Calculated properties

K3BP2 (C2/c); DFT-r2SCAN; average volume per atom 29.0 Å^3/atom [measured: volume 29.20 Å³/atom (diffraction)]
Be5Mn9Si13 (I4mm); DFT-r2SCAN; average volume per atom 10.4 Å^3/atom
TaWC2 (P63/mmc); DFT-r2SCAN; average volume per atom 10.7 Å^3/atom
ClCrSe (P3m1); DFT-PBE; average volume per atom 25.6 Å^3/atom